Calculated properties

DFT (LDA) predicts that fcc Pb (at 1 GPa) has a density of states within about 0.2 eV of the Fermi energy of 0.486 states/eV per atom and a Fermi-surface average of vF of 14.38 10⁵ m/s.
DFT-PBEsol gives Zr2N2S (space group P-3m1) (+2% biaxial strain in the (0001) plane) an out-of-plane strain ε⊥ for the (0001) orientation of -1.552 %.
DFT-PBEsol gives rhombohedral MgGeN2 (space group #166) (+3% biaxial strain in the (0001) plane) a conduction-band effective mass of 0.40 m_0.
DFT-r2SCAN predicts that cubic lithium antimonide Li3Sb (space group #225) (-1.6% biaxial strain in the (001) plane) has a cell volume per atom of 17.2 Å³/atom. Experimentally, unstrained Li3Sb (Fm-3m) has a volume of 17.64 Å³/atom (diffraction).